First-principles data

Compound  Symmetry  System  Method  Remark  Result  experiment
Hg₃TaF₆  C2/m  -  r2SCAN+rVV10  -  volume 16.4 A^3/atom  -
TiNbO₄  I4₁md  -  HSE06, on the structure from r2SCAN+U  -  ε_∞ (HSE06) 5.83  -
Cu₂MgTe₂(101) surface  Fdd2  -  r²SCAN  perhaps lowered by a distortion  specific surface energy 0.45 J m-2  -
Pd₃B  Pnma  -  r2SCAN with the coupling to phonons  -  r2SCAN Sommerfeld coefficient 4.22 mJ/(mol K²)  -
Li3MgNiO2F3  P2/m  -  r²SCAN  -  modulus of rigidity (G) 74 GPa; Young's modulus (Y) 182 GPa  -
Cs2Tl2PdSn2Te9  Fmmm  -  r2SCAN+rVV10  -  magnetization M 0.00 Bohr magnetons per atom  -
LuHfN2  P4/mmm  -  r²SCAN  -  heat of formation -1.99 eV per atom  -
MgFe₂PdO₆  Pna2₁  -  r2SCAN+U  -  maximum local magnetic moment 3.73 μB; μ_0M_s 0.00 T; energetic preference for ferromagnetism over the lowest-lying alternative ordering -185 meV per magnetic atom  -
Cd₂ZnSe₂S  Cmc2₁  -  HSEsol  -  volume 24.8 A^3/atom  -
Ni3Sc12N12H2  P21/m  -  r²SCAN  -  magnetization M 0.03 Bohr magnetons per atom  -
Zr5NbN6  C2/m  no spin  r²SCAN  -  volume 11.8 A^3/atom  -
ZrTa2  P-3m1  -  r2SCAN+D4  -  density 12.92 g/cm³; signed distance to the hull of all other phases (positive above) 139 meV/atom; density of states at the Fermi level 1.43 per eV per atom  -
Cs7Pb7AsO12  R3  temperature: 300  Boltzmann equation in PET-MAD, on a structure that the potential relaxed and DFT didn't  -  MLIP-BTE average phonon linewidth normalized by frequency at room temperature 8.13 %  -
BeGeN₂  I4̄2d  temperature: 300, mass of: Ge, mass: 28.1  Boltzmann equation in r2SCAN, with Ge's mass set to 28.1  -  off-diagonal share of the phonon thermal conductivity at room temperature from r2SCAN Boltzmann transport with one atomic species assigned a different mass 0.55 %; four-phonon contribution to the total scattering rate of heat-carrying phonons at room temperature with one element's mass modified (BTE, r2SCAN) 2.0 %; Λ_50 at room temperature (phonon BTE, r2SCAN, mass of one element changed) 175.3 nm; κ_ph,a (300 K, r2SCAN BTE, modified mass for one atomic species) 126.02 W/m·K; κ_L along b at room temperature (r2SCAN, phonon BTE, modified mass for one element) 126.02 W/m·K; κ_L along c at room temperature (r2SCAN BTE, mass of one atomic species changed) 145.53 W/m·K  -
CuO  P42/mmc  temperature: 300, mass of: O, mass: 63.5  Boltzmann equation in r2SCAN+U, with O's mass set to 63.5  without scattering by spins  r2SCAN+U phonon thermal conductivity in the b direction at room temperature from the Boltzmann transport equation with one element's atomic mass changed 41.48 W/m·K; r²SCAN+U Boltzmann transport lattice thermal conductivity κ_lat along c at room temperature with one element assigned a different mass 20.87 W/m·K  -
ZnSi₂PN₅  P2₁  -  r²SCAN  -  density 3.84 g/cm³; signed distance to the hull of all other phases (positive above) 134 meV/atom; atomisation energy per atom 5.04 eV per atom  -
rock-salt lanthanum phosphide  -  -  HSE  -  volume 27.7 A^3/atom  volume 27.34 Å³/atom (diffraction)
KNa₂Pb₃Mg₃In₃Se₁₂(101) surface  I222  -  r²SCAN  -  specific surface energy 0.32 J m-2  -
BaPdS₂  Cmcm  -  derived from AMSET without the carriers' screening of phonons (r2SCAN's bands fitted to HSE06's, with spin-orbit coupling), and from the phonons' Boltzmann equation (r2SCAN+rVV10)  -  maximum n-type thermoelectric figure of merit at 600 K (κ_L scaled from 300 K) 0.23  -
Ca₂Sc₆S₉  P3̄1m  -  r2SCAN+rVV10, for the best-conducting or the mean polarisation  -  lowest plasmon energy ħω_p (highest-conductivity or averaged polarization) 1.91 eV  -
CaLaC₄  P4/mmm  -  r²SCAN  -  heat of formation -0.20 eV per atom  -
WRe₂C₂(101̄5) surface  P6₃/mmc  -  r²SCAN  -  specific surface energy 3.97 J m-2  -
Ca₂Zr₃O₈  C2/m  -  r2SCAN0  -  static ε_r 14.6  -
ordered HfGe₀.₅Si₀.₅Te  P4̄m2  -  r²SCAN  -  density 8.43 g/cm³; signed distance to the hull of all other phases (positive above) 10 meV/atom; atomisation energy per atom 5.07 eV per atom; density of states at the Fermi level 0.21 per eV per atom  -
2H-gallium phosphide(101̄0) surface  -  -  r²SCAN  -  ionization potential (IP) 5.42 eV  GaP (F-43m): ionisation energy 6 eV (approximate)
CALYO (CaYAlO₄)  I4mm  -  HSE  -  calculated smallest direct band-gap energy E_g,dir 5.75 eV; calculated fundamental gap including spin–orbit effects 5.14 eV  -
ordered Na₂In₀.₅Ga₁.₅BiSb₇  Pm  temperature: 300  r2SCAN+rVV10  -  r2SCAN Boltzmann-transport lattice thermal conductivity κ_l along the best-conducting direction at room temperature 0.85 W/m·K; isotopically pure average lattice thermal conductivity at room temperature (r2SCAN, BTE) 0.47 W/m·K; 4-phonon to total scattering rate ratio for heat-carrying modes (phonon BTE, r2SCAN, 300 K) 24.6 %; phonon mean-free-path at a normalised accumulated thermal conductivity of 0.5 at room temperature (Peierls–Boltzmann equation, r²SCAN) 7.4 nm; κ_ph,a (300 K, r2SCAN BTE) 0.26 W/m·K; κ_L along b at room temperature (r2SCAN, phonon BTE) 0.85 W/m·K  -
CuGaCl4  P-42c  -  r2SCAN+U+rVV10  -  volume 23.8 A^3/atom  volume 24.90 Å³/atom (288 K, diffraction)
ω-zirconium(213̄0) surface  P6/mmm  -  r2SCAN+D4  -  E_vac − E_F 3.79 eV  Zr (P63/mmc): work function 4.05 eV (thermionic)
Ba₂Mg₄Bi₃Sb(011̄3) surface  P3m1  -  r²SCAN  -  specific surface energy 0.47 J m-2  -
K₁₂WO₆  P3̄  -  r²SCAN  -  volume 35.5 A^3/atom  -
ScHf₂Ir₂PdBiSb₂  Imm2  -  r²SCAN  -  modulus of rigidity (G) 64 GPa; Young's modulus (Y) 165 GPa  -